Calculated properties

formula & symmetry & system & method & remark & atomic volume [Å3/atom] & observed \\
\hline
SrSn$_{3}$Ti$_{4}$O$_{12}$ & Amm2 & at 16 gigapascals & PBEsol & - & 11.1 & - \\
La$_{5}$KS$_{8}$ & I$\bar{4}$ & - & optB88-vdW & - & 24.6 & - \\
In4Si3GeO14 & R-3m & - & PBEsol & - & 9.9 & - \\
MoCr$_{4}$Al & F$\bar{4}$3m & - & HSE06 & - & 12.4 & - \\
Ti$_{3}$Si$_{4}$C$_{7}$ & R3m & ε$_{biax}$ = +0.8% in the (0001) plane & r²SCAN & - & 11.6 & - \\
Ti$_{2}$TaV$_{3}$C$_{4}$ & P$\bar{3}$m1 & at 4 gigapascals & r²SCAN & - & 11.4 & - \\
AgYF$_{4}$ & P4/mmm & - & PBEsol & - & 14.0 & - \\
Ag$_{3}$AlF$_{8}$ & C222 & - & PET-MAD-S 1.6 (machine-learned potential) & - & 15.2 & - \\
Fe$_{3}$Pd$_{3}$Mn$_{2}$ & Pmmm & ε$_{biax}$ = -0.8% in the (001) plane & r²SCAN & not the ground state & 14.0 & - \\
Ti$_{3}$Si$_{5}$C$_{8}$ & P3m1 & - & PBEsol & - & 11.3 & - \\
FrRb2TaTe4 & P-42m & P222 order with 67% unlike pairs & r²SCAN & - & 46.6 & - \\
ordered Sn$_{0.5}$Si$_{0.5}$O$_{2}$ & P6$_{3}$ & - & HSE06 & - & 19.5 & - \\
Ti$_{3}$Ga$_{3}$Al$_{2}$ & Pmmm & - & HSE06 & - & 15.6 & - \\
YGaI$_{2}$Cl$_{2}$ & P$\bar{1}$ & - & rVV10 & - & 35.2 & - \\
L12 Pt3Sn & Pm-3m & - & LDA & - & 15.9 & volume = 16.00 Å³/atom (diffraction) \\
RuCo$_{2}$PtRh$_{2}$Al$_{6}$ & Pmm2 & - & PBEsol & - & 12.7 & - \\
ordered ZnSn$_{0.5}$Si$_{0.5}$As$_{2}$ & I$\bar{4}$ & - & PBEsol & - & 23.2 & - \\
nickel disilicide (NiSi$_{2}$) & C2/m & - & PET-OMat-S (machine-learned potential) & - & 13.2 & NiSi2 (Fm-3m): volume = 13.17 Å³/atom (diffraction) \\
Cs2PbZn2S4 & C2/m & -0.8% biaxial strain in the (001) plane & r²SCAN & - & 27.6 & - \\
Cu$_{4}$Ag$_{3}$Sn$_{3}$ & P3m1 & - & SevenNet-l3i5 (machine-learned potential) & - & 19.4 & - \\
Tl2Ga2S3Te & Pm & - & LDA & doubtful: it relaxed to a cell whose proportions differ from the given one's by over 8% & 23.6 & - \\
MnCoGe & I4mm & - & PBEsol & - & 11.6 & - \\
Mg$_{3}$Ga$_{2}$O$_{6}$ & R3m & - & HSEsol & - & 10.8 & - \\
zinc hexafluorotitanate (ZnTiF$_{6}$) & Fm$\bar{3}$m & at 8 gigapascals & r²SCAN & - & 13.7 & - \\
SRO (SrRuO$_{3}$) & Imma & - & PET-OMat-S (machine-learned potential) & - & 12.4 & SrRuO3 (Pnma): volume = 12.08 Å³/atom (diffraction) \\
C$_{10}$H$_{8}$Br$_{2}$I$_{2}$N$_{2}$Pd & P$\bar{1}$ & - & rVV10 & - & 15.5 & - \\
TiTaO4 & P2/c & - & MACE-MPA-0 (machine-learned potential) & - & 11.4 & - \\
ordered Sn$_{0.6}$Si$_{0.4}$ & R3m & - & PET-OMAD-S (machine-learned potential) & - & 28.3 & - \\
ScB3N4 & P-43m & - & r2SCAN+SOC & - & 7.8 & - \\
YFe$_{2}$Al$_{2}$ & I4/mmm & - & r²SCAN & - & 17.0 & - \\
PTlF$_{6}$ & R$\bar{3}$ & - & r²SCAN & - & 21.4 & PTlF6 (Pa-3): volume = 15.64 Å³/atom (diffraction) \\
La$_{3}$Pt$_{3}$Bi$_{4}$ & I$\bar{4}$3d & ε$_{biax}$ = +1% in the (001) plane & r²SCAN & - & 27.0 & - \\